Simulation summary

At the PW91 level, vanadium(II) fluoride (001) (space group No. 136) (6.5 Å thick film) shows a largest on-site spin moment of 2.647 μB. At the HSE06@PBE level, ordered GeS₀.₅Te₀.₅ (010) (space group No. 8) (9.9 Å thick film) shows an electron affinity of 3.96 eV. According to RPBE, zirconium diphosphide (010) (space group No. 62) (3.5 Å thick film) has a density of states within about 0.2 eV of the Fermi energy of 0.321 states/eV per atom. According to PBE+D3(BJ), TiSn₂S₂Se₄ (space group No. 156) has an enthalpy of formation of -0.65 eV per atom. At the r2SCAN level, neutral aluminum on the germanium site in lanthanum aluminum germanide (space group No. 109) (30-site supercell) shows a density of states within about 0.4 eV of the Fermi energy of 0.261 states/eV per atom. Experimentally, BN (P-6m2) has an optical gap of 6.15 eV (nanostructure, 1 layer, 4 K, deep-UV reflectance contrast). At the GLLB-SC level, an isolated sheet of boron nitride (space group No. 187) (layer count 2) shows a calculated band gap E_g of 7.51 eV. Measurements on Al2O3 (R-3c) find a mean surface energy of 1 J/m² (from equilibrium with liquid nickel, sessile drop). According to PBEsol+D3(BJ), alpha-alumina (0001) (8.8 Å thick film) (remark: doubtful: it includes the strain energy of another functional's geometry) has an E_surf of 2.37 J/m2. At the r2SCAN level, ordered Ta₁.₅Nb₀.₅O₅ (space group No. 8) shows an atomic volume of 13.8 Å^3/atom. According to PBEsol, L12 Fe₃Pt (111) (8.5 Å thick film) has a density of states within about 0.2 eV of the Fermi energy of 1.228 states/eV per atom, an electron spin polarization in an energy window around E_F of -57.87 % and a largest on-site spin moment of 2.785 μB. According to HSEsol, an isolated sheet of ordered Ge₀.₅Si₀.₅CrTe₃ (space group No. 146) (layer count 2) has an E_vac − E_VBM of 5.34 eV. When SiO2 (amorphous) is measured, the ionisation energy is 9.4 eV. At the revPBE level, alpha-cristobalite silica (001) (8.9 Å thick film) shows an E_vac − E_VBM of 7.90 eV. Experimentally, bulk GeO2 (rutile, P42/mnm) has a band gap of 4.68 eV. According to PBEsol, alpha-PbO2-type germanium dioxide (100) (6.5 Å thick film) has a calculated band gap E_g of 1.96 eV. At the WC level, substitutional silver on the strontium site in NaCl-type strontium oxide (doped with 12.5% silver) (remark: doubtful) shows a M_tot per cell of 0.168 μB and a largest on-site spin moment of 0.039 μB. According to PBEsol, N substituting for O in Mg2ZrO4 (space group I-42d) (6.25% N) has a M_tot per cell of 1 μB and a largest on-site spin moment of 0.589 μB. According to PBEsol, substitutional niobium on the tungsten site (site 2 of 3) in ordered W₀.₇₅Mo₀.₂₅O₃ (space group No. 75) (1 of 6 replaced) has a lattice parameter a of 5.341 Å, a c lattice constant of 7.889 Å and a doped-site bond distance d_avg, averaged over the 5 nearest neighbours of 1.922 Å. At the r2SCAN level, ordered Sn₀.₅Ge₀.₅ (space group No. 216) shows a Voigt-Reuss-Hill Poisson ratio ν_VRH of 0.229, a polycrystalline P-wave velocity of 4.315 km s⁻¹, an aggregate shear-wave velocity V_S of 2.558 km s⁻¹ and a θ_D from the mean sound velocity of 275.2 K. According to vdW-DF, rock-salt yttrium monoselenide (space group No. 225) (remark: doubtful) has a density of states within about 0.4 eV of the Fermi energy of 0.506 states/eV per atom. According to LDA, Se substituting for Bi (next to 3 Ga and 1 In) in InGaBi2 (space group R3m) (12.5% Se) has a density of states within about 0.4 eV of the Fermi energy of 0.217 states/eV per atom. At the HSE06@PBE level, an isolated sheet of ordered SnS₁.₅Se₀.₅ (space group No. 31) (1-layer-thick film) (remark: doubtful) shows an E_vac − E_VBM of 6.72 eV. According to MACE-MPA-0 (machine-learned potential), In₉AlGa₂As₁₂ (space group No. 8) has a Hill shear modulus of 22.06 GPa, an isotropic Young's modulus in the Voigt–Reuss–Hill (VRH) scheme of 58.18 GPa, a highest zone-center phonon frequency of the computed cell of 320.0 cm^-1 and an enthalpy of mixing ΔH_mix from the R3m end members In₃AlAs₄ and In₃GaAs₄ of -0.463 meV atom⁻¹. According to LDA, orthorhombic dicalcium germanide (010) (7.2 Å thick film) has an electron affinity of 2.69 eV. According to PBEsol, the (11-20) surface of CuPt-ordered InGaSb2 (space group R3m) (8.9 Å film) has an average nearest-neighbor distance ⟨d_NN⟩ of 2.686 Å, a slab thickness between the outermost nuclei of 7.626 Å and a minimum atomic pair distance r_min of 2.635 Å. Experiment gives SiC (51-layer polytype, R3m) a volume of 10.34 Å³/atom (diffraction). At the PBEsol level, silicon carbide (space group No. 166) shows an atomic volume of 10.9 Å^3/atom. At the PBE level, substitutional chlorine on the carbon site in Zr₂CSn MAX phase (space group No. 194) (1 of 8 replaced) shows a density of states within about 0.4 eV of the Fermi energy of 0.388 states/eV per atom. At the PBEsol level, GaVC₂ (space group No. 160) shows an elastic stiffness coefficient c13 of 110.9 GPa, an elastic stiffness coefficient c33 of 278.5 GPa, an elastic stiffness coefficient c44 of 41.69 GPa, a Voigt-Reuss-Hill Poisson ratio ν_VRH of 0.351, a polycrystalline P-wave velocity of 7.138 km s⁻¹ and an aggregate shear-wave velocity V_S of 3.417 km s⁻¹. At the PET-OMat-S+D3(BJ) (machine-learned potential) level, CsYCdSe₃ (space group No. 63) shows an enthalpy of formation of -1.38 eV per atom. According to r2SCAN, C substituting for N (next to 6 Ti) in ZrTi3Nb2N6 (space group P4/mmm) (4.17% C) has a density of states within about 0.4 eV of the Fermi energy of 0.409 states/eV per atom. At the r2SCAN level, a neutral aluminum interstitial in RuCuAl₄ (space group No. 123) (24-site supercell) shows a maximum atomic displacement in the host lattice of 0.059 Å. In experiments on Sb2Te3 (R-3m), the work function is 4.45 eV (bulk material value). At the LDA level, antimony telluride (100) (space group No. 71) (6.5 Å thick film) shows an E_vac − E_F of 5.00 eV. According to r2SCAN+D3(BJ), ordered In₀.₅Al₀.₅Te (space group No. 187) has a reciprocal of the direction-averaged inverse hole effective mass of 0.315 m_0, a Hill shear modulus of 14.18 GPa, an isotropic Young's modulus in the Voigt–Reuss–Hill (VRH) scheme of 35.38 GPa, an elastic stiffness coefficient c11 of 65.36 GPa, an elastic stiffness coefficient c12 of 19.28 GPa and an elastic stiffness coefficient c13 of 8.33 GPa. According to r2SCAN+rVV10, a neutral molybdenum vacancy (site 1 of 3) in TiMo₃S₄Se₄ (space group No. 25) (24-site supercell) has an average outward movement of the atoms coordinating the defect site of 0.100 Å and a maximum atomic displacement in the host lattice of 1.029 Å. According to r2SCAN, InAl₂P₃ (space group No. 44) has a lattice parameter a of 3.962 Å, a unit-cell parameter b of 11.89 Å, a c lattice constant of 5.614 Å, a mass density of 3.286 g/cm³, an average nearest-neighbor distance ⟨d_NN⟩ of 2.392 Å and a minimum atomic pair distance r_min of 2.361 Å.